RPBE predicts that Ca2Pb3Sn3 (space group P-4m2, tetragonal) has a mean density of states in a window of roughly ±0.4 eV centred on E_F of 0.461 states/eV per atom.

PBE+D3 predicts that an InGaAlN3(11-20) slab (space group P3m1, trigonal) (film 6.6 angstroms in thickness) (remark: doubtful: it includes the strain energy of another functional's geometry) has a specific surface energy of 1.68 J m⁻².

PBEsol gives TiCo (space group Pm-3m, cubic) (remark: not the ground state) a mean density of states in a window of roughly ±0.4 eV centred on E_F of 1.068 states/eV per atom, a spin polarization near the Fermi level of 14.75 %, a largest local spin magnetic moment μ_spin of 0.688 μB, a Drude plasma energy ħω_p averaged over directions of 5.511 eV and a product of resistivity and electron mean free path, averaged over directions of 6.039 10⁻¹⁶ Ω m².

PET-OMAD-S (machine-learned potential) gives MgZn2S2Se (space group P3m1, trigonal) a wavenumber of the lowest-lying optical phonon at the Brillouin zone centre (negative if imaginary) of 49.41 cm-1.

LDA gives VN (space group F-43m) a lattice parameter a of 4.356 angstrom, a ρ of 5.220 g/cm3, an average nearest-neighbour interatomic distance of 1.886 angstrom and a minimum atomic pair distance r_min of 1.886 angstrom. Measurements on VN (cubic, Fm-3m) find a density of 6080 kg/m³.

PBE predicts that rock salt InP has a volume of 21.3 A^3/atom. Measurements on InP (F-43m) find a volume of 25.27 Å³/atom (diffraction).

LDA predicts that ZrTa2C3 (space group P-3m1, trigonal) has a mean density of states in a window of roughly ±0.4 eV centred on E_F of 0.291 states/eV per atom.

EAM (force field) predicts that a W5Mo(010) slab (space group Cmmm, orthorhombic) (film 6.8 angstroms in thickness) has a specific surface energy of 2.50 J m⁻².

PBE predicts that the (10-10) surface of Al2Cu (space group P-3m1) (9.8 Å film) has a mean density of states in a window of roughly ±0.2 eV centred on E_F of 0.354 states/eV per atom.

PBE gives Ta substituting for Ti in HfTiSi4 (space group P2/c) (1 in 4) a lattice parameter a of 6.094 angstrom, a b of 4.942 angstrom, a unit cell dimension c of 6.084 angstrom, a ⟨d⟩ from the doped site to its 10 NNs of 2.739 angstrom and a change in average atomic volume of 0.203 %.

LDA gives K2Ga3 (space group I4/mmm, tetragonal) a lattice parameter a of 5.985 angstrom and a unit cell dimension c of 14.16 angstrom. Measurements on it find a = 6.138, c = 14.815 Å (X-ray diffraction).

HSE06 gives an α-PbF2(001) slab (space group Pnma, orthorhombic) (film 11.5 angstroms in thickness) an electron affinity of 1.80 eV.

LDA gives an isolated sheet of WMoSSe3 (space group Cm, monoclinic) (2-layer slab) a hole conductivity effective mass (directional harmonic mean) of 1.239 m₀.

rev-vdW-DF2 gives a Ta2MoCo(110) slab (space group Fm-3m, cubic) (film 4.5 angstroms in thickness) (remark: doubtful: it includes the strain energy of another functional's geometry) a specific surface energy of 2.69 J m⁻².

HSE06@PBE predicts that KBiF6 (space group P42/mcm, tetragonal) (remark: doubtful) has a calculated largest spacing between adjacent energy levels near the Fermi level of 5.226 eV.

r2SCAN predicts that the (110) surface of MnFeB8 (space group P2/m) (10.0 Å film) (remark: doubtful) has a mean density of states in a window of roughly ±0.2 eV centred on E_F of 0.204 states/eV per atom.